Computed values

In3AsS3 (space group Cm), (11-3) surface by r2SCAN+rVV10 -> surface energy γ 0.62 J/m²
SmCu4P2 (space group P4_2/mnm) by DFT-r2SCAN -> E_form -0.60 eV per atom
ZnIn5O8 (space group F-43m) by DFT-r2SCAN -> bulk modulus 150 GPa
CaFe3Si4O12 (space group C2) by PBEsol+DMFT at 600 K with no U on the anions -> E(α = 5 μm⁻¹) in DMFT (insulator) 5.2 eV, α_DMFT(λ = 633 nm) 0.0 per μm, DMFT-calculated reflectivity R at λ = 633 nm 8 %, energy gap of the paramagnetic state in the DFT+DMFT calculation of optical properties 2.2 eV, DMFT-calculated solar absorptivity at a film thickness of 200 nm 0.4 %
MgBe2Te3 (space group Cc), temperature: 300, mass of: Mg, mass: 65.4 by Boltzmann equation in r2SCAN, with Mg's mass set to 65.4 -> coherence fraction κC/(κP + κC) at room temperature from r2SCAN BTE calculations with one element's mass modified 1.14 %, Γ_4ph/Γ_total of heat-carrying phonons at room temperature (r2SCAN, BTE, mass of one element changed) 6.6 %, κ-weighted median phonon MFP at room temperature with mass substitution on one element (Boltzmann transport, r2SCAN meta-GGA) 187.5 nm, lattice thermal conductivity along the a axis at room temperature from the Boltzmann transport equation in r2SCAN with the atomic mass of one element changed 10.99 W m⁻¹ K⁻¹, b-axis lattice thermal conductivity at room temperature (BTE, r2SCAN) with the atomic mass of one element changed 10.31 W m⁻¹ K⁻¹, c-axis lattice thermal conductivity at room temperature from the Boltzmann transport equation in r2SCAN with the atomic mass of one element altered 10.87 W m⁻¹ K⁻¹
Li2B2S5 (space group Cmcm) by DFT-r2SCAN -> mean atomic volume 19.9 Å³/atom [lab value: volume 19.45 Å³/atom (diffraction)]
ZrCoP (space group Pnma) by DFT-r2SCAN -> daylight transmittance at a film thickness of 200 nm 0.00 %, negative of the ratio of the real to the imaginary part of the permittivity at 555 nm 0.00, reflectance R at λ = 555 nm 50 %, reflectance difference between polarizations at 555 nm 16 points
MgHfO3 (space group R-3), temperature: 300 by DFT-r2SCAN -> lattice thermal conductivity along [001] at room temperature obtained by solving the BTE with r2SCAN force constants 9.51 W m⁻¹ K⁻¹
ScCu3Al2 (space group P-3m1), (10-12) surface by DFT-r2SCAN -> electron work function 3.92 eV
Na4Cu3FeO8 (space group C2/m) by r2SCAN+U -> density 4.44 g/cm3, formation energy ΔEcp relative to the most competing phases 28 meV atom⁻¹, total DOS at the Fermi energy 0.21 per eV per atom
Hg2ZnTe3 (space group Cc) by DFT-HSE06 -> computed Eg^dir 0.59 eV
Y3Ni6Zn2 (space group Im-3m) by DFT-r2SCAN -> density 7.21 g/cm3, formation energy ΔEcp relative to the most competing phases -17 meV atom⁻¹, cohesive energy Ec 4.35 eV per atom, total DOS at the Fermi energy 0.43 per eV per atom
ordered Cd0.2Zn0.8Se (space group I-4m2) by Boltzmann equation in r2SCAN+rVV10 -> wave-like tunneling fraction of the lattice thermal conductivity at room temperature from the Boltzmann transport equation with r2SCAN 2.09 %, κL,max/κL,min at room temperature (r2SCAN, BTE) 1.62, minimum over directions of the lattice thermal conductivity κl at room temperature from r2SCAN Boltzmann transport 5.03 W m⁻¹ K⁻¹, mean phonon Γ/ω at room temperature (r2SCAN BTE) 1.47 %, Tr(κL)/3 at room temperature from DFT (r2SCAN) and the Boltzmann transport equation 7.09 W m⁻¹ K⁻¹
Cd3BeS4 (space group I-42m) by PBEsol, with the gap widened to HSE06's -> optical dielectric constant ε∞ with the gap opened to match HSE06 5.3, ε_static (Eg widened to the HSE06 value) 9.1
Ca2VO3 (space group P-3m1), (10-12) surface by DFT-r2SCAN -> surface energy γ 0.92 J/m²
Zn2VIO7 (space group Pc) by DFT-r2SCAN -> density 4.90 g/cm3, formation energy ΔEcp relative to the most competing phases -7 meV atom⁻¹, cohesive energy Ec 4.14 eV per atom